Calculations on VCr5Pd2 (P-4m2) with SevenNet-0 (machine-learned potential) yield a cell volume per atom of 12.9 Å³/atom.

Calculations on Cr2Ga2Se3S3 (Cm) with r2SCAN+rVV10 yield a cell volume per atom of 20.8 Å³/atom.

Calculations on CaPtGa2 (Cmcm) with r2SCAN+SOC yield a cell volume per atom of 19.1 Å³/atom.

With PET-MAD-S 1.6 (machine-learned potential), we obtain for Sc6Se2S3 (C2/m) a cell volume per atom of 19.6 Å³/atom.

Calculations on Ta10CoIr (C2/m) with SevenNet-l3i5 (machine-learned potential) yield a cell volume per atom of 17.4 Å³/atom.

Calculations on Sr12AgPt3 (R-3) with r²SCAN yield a cell volume per atom of 44.1 Å³/atom.

Calculations on InGeTe3 (R-3) with r2SCAN+D3(BJ) yield a cell volume per atom of 31.9 Å³/atom.

Calculations on NaAuC2 (P4/mmm) with PBEsol yield a cell volume per atom of 17.9 Å³/atom.

Calculations on Co4P4Te3Se (Pc) with HSE06 yield a cell volume per atom of 16.2 Å³/atom.

Calculations on PtNi4CuAl4 (Amm2) with PBEsol yield a cell volume per atom of 12.1 Å³/atom.

Calculations on Mg3BN3 (P4/mmm) with r²SCAN yield a cell volume per atom of 10.6 Å³/atom. In experiments on Mg3BN3 (P63/mmc), the volume is 12.46 Å³/atom (diffraction).

Calculations on Ag2HgSiSe4 (I-42m) with HSE06 yield a cell volume per atom of 26.0 Å³/atom.

Calculations on CsRb3Se12 (P1) with r²SCAN yield a cell volume per atom of 34.3 Å³/atom.

Calculations on In2AlSb3 (Cm) with PET-OMat-S (machine-learned potential) yield a cell volume per atom of 26.8 Å³/atom.

With SG4, we obtain for Sr2Pt2AlGa3Si2 (C2) a cell volume per atom of 19.3 Å³/atom.

With r2SCAN+D3(BJ), we obtain for La2Bi2O4I3Br (I4mm) a cell volume per atom of 24.7 Å³/atom.

Calculations on Ge3Sn5 (I-42m) with PBEsol yield a cell volume per atom of 30.1 Å³/atom.

With PBEsol, we obtain for CoNi4 (C2/m) a cell volume per atom of 10.4 Å³/atom.

Calculations on Gd2Pd2In (P4/mbm) with r²SCAN yield a cell volume per atom of 22.4 Å³/atom.

Calculations on Ba2AuO2Cl (R-3m) with TM yield a cell volume per atom of 25.5 Å³/atom.

With PBEsol, we obtain for CsCl-type TmAu (Pm-3m) a cell volume per atom of 22.1 Å³/atom. As measured, it has a volume of 21.73 Å³/atom (diffraction).

With PET-OMat-S+D3(BJ) (machine-learned potential), we obtain for In3Ga5Al2As2Sb8 (Pm) a cell volume per atom of 29.5 Å³/atom.

Calculations on Nd2CN2O2 (P-3m1) with r²SCAN yield a cell volume per atom of 15.4 Å³/atom.

With r²SCAN, we obtain for ScHfCoZn (P4mm) a cell volume per atom of 17.0 Å³/atom.

With PBEsol, we obtain for Sr2PdLiAs2 (Amm2) a cell volume per atom of 23.1 Å³/atom.

With HSE06, we obtain for ZrRu2SiGe (I4mm) a cell volume per atom of 15.9 Å³/atom.

Calculations on Rb2CdCl2Br2 (I4/mmm) with LDA yield a cell volume per atom of 31.1 Å³/atom.

With r²SCAN, we obtain for Y2CuAgSe4 (Pm) a cell volume per atom of 24.7 Å³/atom.

Calculations on SrZn2In (R3m) with PBEsol yield a cell volume per atom of 24.3 Å³/atom.

With r²SCAN, we obtain for Ag3PSe4 (P-43m) a cell volume per atom of 25.2 Å³/atom.

With r²SCAN, we obtain for HfZr2Fe (Cmc21) a cell volume per atom of 19.6 Å³/atom.

With PET-MAD-S 1.6 (machine-learned potential), we obtain for BaSrSnTe3 (C2) a cell volume per atom of 38.3 Å³/atom.